Calculated properties

[HSEsol] Li2HfBr6 (#162), sheet, 2 monolayers: theoretical direct gap Eg,dir = 4.520 eV
[HSE12] PbSnSTe (#11), (0 1 0) face, 6.5 Å thin film: theoretical direct gap Eg,dir = 1.262 eV
[HISS] In3AlAs4 (#156): theoretical direct gap Eg,dir = 1.147 eV
[HSE06+D3] LuOBr (lutetium oxybromide) (#166), sheet, layer number N = 1: theoretical direct gap Eg,dir = 5.294 eV
[HSE12s] SbSe2 (#12), sheet, 2 monolayers: theoretical direct gap Eg,dir = 1.946 eV
[LDA] Ba2CN2Br2 (C2/m), (010) surface, 11.5 Å film: theoretical direct gap Eg,dir = 2.961 eV
[GGA-PBEsol] anatase-type zirconia, (1 1 0) face, 4.2 Å thin film: theoretical direct gap Eg,dir = 2.737 eV; vs observed: bulk ZrO2 (monoclinic, P21/c): smallest direct gap 5.3 eV (electron energy loss spectroscopy)
[GGA-PBEsol] CoI3 (#148), sheet, 3 monolayers: theoretical direct gap Eg,dir = 0.729 eV